{"formula": "Pb₃O₄", "sg": "Pbam, No. 55", "xc": "HSE06", "volume [Å³/atom]": 17.4, "expt.": "Pb3O4 (P42/mbc): volume = 18.20 Å³/atom (293 K, diffraction)"}
{"formula": "CsGeF₃", "sg": "R3c, No. 161", "xc": "SevenNet-0 (machine-learned potential)", "volume [Å³/atom]": 23.1}